First-principles data

Formula  Method  Calculated band gap in mBJ [eV]  expt.
alpha-Al4SiC4  mBJ  1.81  band gap = 2.4 eV (hexagonal, single crystal, UV-Vis-NIR transmittance)